Calculated properties

formula, symmetry, theory, volume [Å³ per atom], expt.
Rb₂Cu₂ZrS₄, C2/m, PBEsol, 21, -
Cu3Al, C2/m, r2SCAN, 12, -
Fe₂PtPdSiGe, P4mm, r2SCAN, 14, -
bismuth indate, Pnma, HSE06, 14, volume = 13.99 Å³/atom (diffraction)
ZnSn₄, Ccce, r2SCAN, 25, -
Hf₆Ga₂N, P3̄m1, PET-OMAD-S (machine-learned potential), 18, -
CsSrSbBr6, P312, HSE06, 45, -
ZnCdHg6S4Te2Se2, Cm, PBEsol, 28, -
La₃ZnAl₃Si₂, P6̄2m, r2SCAN, 23, -
HAlTeO₅, C2/c, r2SCAN, 12, -
ZrTiAs, I4/mmm, MACE-MPA-0 (machine-learned potential), 18, -
ZrNi5B2, Immm, r2SCAN, 10, -